Calculated properties

Crystal & Symmetry & System & Theory & Volume [Å³ per atom] & measured \\
\hline
nevskite (bismuth monoselenide) & - & - & PBE+D3(BJ) & 29.2 & BiSe (Fm-3m): volume = 26.87 Å³/atom (diffraction) \\
ScVPSb & P6$_3$mc & under 20 GPa pressure & PW91 & 16.2 & - \\
Zr$_2$NbO$_6$ & P-3m1 & - & PBE & 10.8 & - \\
Cd3SeTe2 & P3m1 & +2% uniaxial strain along [0001] & PET-MAD-S 1.6 (machine-learned potential) & 33.3 & - \\
ordered Sn$_{0.5}$Ge$_{0.25}$Si$_{0.25}$ & Pmm2 & uniaxial [100] strain of -2.25% & GFN1-xTB (tight binding) & 27.5 & - \\
Pt3NiSi8 & Cmmm & at 5 GPa & PBEsol & 14.8 & - \\
LaLuAl2O6 & I-42m & - & PBEsol & 10.3 & - \\
ordered MgSe$_{0.5}$Te$_{0.5}$ & R3m & - & AM05 & 30.0 & - \\
Hg$_2$OI & C2/c & uniaxial [100] strain of +0.8% & PET-MAD-S 1.6+D3(BJ) (machine-learned potential) & 25.2 & unstrained Hg2OI (C2/c): volume = 25.21 Å³/atom (diffraction) \\
MnP$_2$O$_7$ & P2$_1$ & - & PBE+U & 12.5 & - \\
Hf3Zr2CN4 & Immm & +1.2% biaxial strain in the (001) plane & PBEsol & 11.9 & - \\
Y$_3$BiO$_4$Se$_2$ & Amm2 & (010) in-plane biaxial strain of +0.5% & r²SCAN & 18.0 & - \\
YAlGa$_2$N$_4$ & I-4 & - & r²SCAN & 12.6 & - \\
RbCuTiN$_2$ & P-4m2 & - & PBE & 17.1 & - \\
ordered Ta$_{0.2}$Nb$_{0.8}$P & Amm2 & - & PET-OMat-S (machine-learned potential) & 16.2 & - \\
α-NaAlO2 & R-3m & -2.4% biaxial strain in the (0001) plane & PET-OMat-S (machine-learned potential) & 9.4 & - \\
Ga$_4$PAs$_2$Sb & Pmm2 & - & PET-OMat-S (machine-learned potential) & 24.5 & - \\
monoclinic indium(II) selenide & - & under 0.5 GPa pressure & PET-OMat-S+D3(BJ) (machine-learned potential) & 24.5 & - \\
BAlSb$_2$ & P3m1 & - & PET-OMat-S (machine-learned potential) & 24.1 & - \\
Ga$_4$AlAsPSb$_3$ & Cm & - & r²SCAN & 25.7 & - \\
GaAlNAs & P3m1 & (0001) in-plane biaxial strain of -2% & SevenNet-l3i5 (machine-learned potential) & 16.5 & - \\
CoCuNi & P3m1 & - & MACE-MPA-0 (machine-learned potential) & 11.3 & - \\
Rh$_3$Al$_4$ & Cm & - & MACE-MPA-0 (machine-learned potential) & 15.0 & - \\
zincblende cadmium monosulfide & F-43m & uniaxial [001] strain of +3% & PET-OMAD-S (machine-learned potential) & 24.8 & unstrained CdS (F-43m): volume = 24.81 Å³/atom (diffraction) \\
Li$_7$HfO$_6$ & R3 & - & SevenNet-0 (machine-learned potential) & 10.0 & - \\
Co$_3$PdGeSi$_3$ & R3 & - & PBE & 12.1 & - \\
Pb2Mg2S3Se & P3m1 & - & PET-OMat-S (machine-learned potential) & 29.9 & - \\
ordered Hg$_{0.5}$Zn$_{0.5}$Se & P3m1 & - & PBEsol & 25.6 & - \\
Sr$_2$ScBiO$_6$ & C2/c & - & PBEsol & 13.7 & - \\
B$_3$AlN$_2$As$_2$ & P3m1 & - & PET-OMAD-S (machine-learned potential) & 11.1 & - \\
TiWAl$_6$ & P4/mmm & - & PBE & 15.4 & - \\
Rb2CrI6O18 & P-1 & - & PBE+U & 17.0 & - \\